Computed values

According to GGA-PBEsol, SnMg2SiN4 [Pc] has a formation energy from the elements of -0.8 eV atom⁻¹.
At the SevenNet-l3i5 (machine-learned potential) level, beta-Si3N4 [P63/m] shows a formation energy from the elements of -1.1 eV atom⁻¹. Experimentally, it has a formation enthalpy of -828 kJ/mol (powder, 298.15 K, fluorine combustion calorimetry).
According to HSE, Br substituting for Se in a sheet of Sb2SeTe2 (in-plane strain ε_xx = ε_yy = +0.75%, 25% Br) has a calculated largest eigenvalue gap in the neighborhood of the Fermi level of 0.993 eV and a calculated energy separation between the highest filled and lowest empty states of 0.000 eV.
At the GGA-PBE level, a Cu3AgPt(11-20) slab [R3m] (6.8 Å thick film) shows a ⟨d_NN⟩ of 2.526 Å, a slab thickness d between the centres of the outermost atoms of 5.900 Å and a separation of the closest pair of atoms of 2.432 Å.
At the DFT-LDA level, a nanosheet of TiZrSe4 [P2/m] (layer count 1) (remark: doubtful) shows a near-Fermi-level density of states (DOS, window half-width ≈ 0.2 eV) of 0.179 states/eV per atom.
According to revPBE, a Rb3Cs(110) slab [Fm-3m] (4.0 Å thick film) has a work function Φ of 1.9 eV.
According to PBE0@PBE, a tantalum pentoxide(010) slab [Pmmn] (13.1 Å thick film) has a CBM depth below vacuum of 3.7 eV. In the lab, Ta2O5 (phase not stated) shows an electron affinity of 3.3 eV.
According to PBE0@PBE, a Tl3Cl2I(11-20) slab [P-6m2] (9.2 Å thick film) has a calculated band gap E_g of 4.1 eV.
At the GGA-PBEsol level, the (11-20) surface of TiNbCN [P3m1] (8.9 Å film) shows an E_surf of 2.6 J m-2.
At the rev-vdW-DF2 level, AlBN2 [R3m] (remark: doubtful: it includes the strain energy of another functional's geometry) shows a formation energy from the elements of -1.1 eV atom⁻¹.
According to GGA-PBEsol, the neutral Ba self-interstitial in rock-salt barium sulfide [Fm-3m] (barium-rich, 32 atoms/cell) (remark: doubtful: it includes the strain energy of another functional's geometry) has a formation enthalpy of 3.0 eV.
At the GGA-PBE level, substitutional Cu in face-centered cubic cobalt (site fraction 1/27) shows a near-Fermi-level density of states (DOS, window half-width ≈ 0.4 eV) of 1.113 states/eV per atom, a spin polarisation near the Fermi level of -68.89 %, a total spin moment m_s of the cell of 42.73 μB and a highest spin magnetic moment among all atomic sites of 1.671 μB.
At the DFT-LDA level, a nanosheet of beta-lead(II) oxide [Pbcm] (layer count 1) shows a formation energy from the elements of -1.2 eV atom⁻¹.
At the rSCAN level, a ZnCdSe2(11-20) slab [R3m] (8.4 Å thick film) shows a calculated band gap E_g of 1.9 eV. In the lab, bulk ZnCdSe2 (alloy, F-43m) shows a band gap of 2.1 eV (experimental value quoted from Adachi's 2009 compilation).
At the r²SCAN level, CaLaAlO4 [I4mm] shows a lattice constant a of 3.703 Å, a lattice parameter c of 12.33 Å, a ρ of 5.304 g/cc, a ⟨d_NN⟩ of 2.056 Å and a separation of the closest pair of atoms of 1.857 Å.
At the WC level, the (110) surface of white tin (tin) (8.4 Å thick film) shows a work function Φ of 4.4 eV. When Sn (I41/amd) is measured, the work function is 4.39 eV (mean of literature values).
According to PET-MAD-S 1.6 (machine-learned potential), Bi2Rb [I4_1/amd] (remark: doubtful) has an atomic volume of 37 Å^3/atom.
At the GGA-PBE level, ScInO3 [R32] shows a formation energy from the elements of -2.5 eV atom⁻¹.
According to HSE06@PBE, Na6ZnSe4 [P63mc] has a calculated largest eigenvalue gap in the neighborhood of the Fermi level of 2.582 eV and a calculated energy separation between the highest filled and lowest empty states of 2.582 eV. In the lab, Na6ZnSe4 (P63mc) shows a band gap of 3.0 eV (powder, diffuse reflectance).
According to r2SCAN+D3(BJ)-ATM, In2Al2P2AsSb [Pmm2] has a B_0 of 69 GPa.
According to r²SCAN, Sc3YSi6N8O6 [Cm] (remark: doubtful: it includes the strain energy of another functional's geometry) has a formation energy from the elements of -2.3 eV atom⁻¹.
At the GGA-PBE level, a Ta2AsP(010) slab [Imm2] (10.2 Å thick film) shows a work function Φ of 4.7 eV.
At the r²SCAN level, the (100) surface of W2MoSi6 [Fmmm] (4.6 Å film) (remark: doubtful: it includes the strain energy of another functional's geometry) shows an E_surf of 2.4 J m-2.
At the GGA-PBE level, In2CTe [R3m] (biaxially strained by -1% in the ordered crystal's own (0001) plane) shows a lattice constant a of 3.973 Å and a lattice parameter c of 22.11 Å.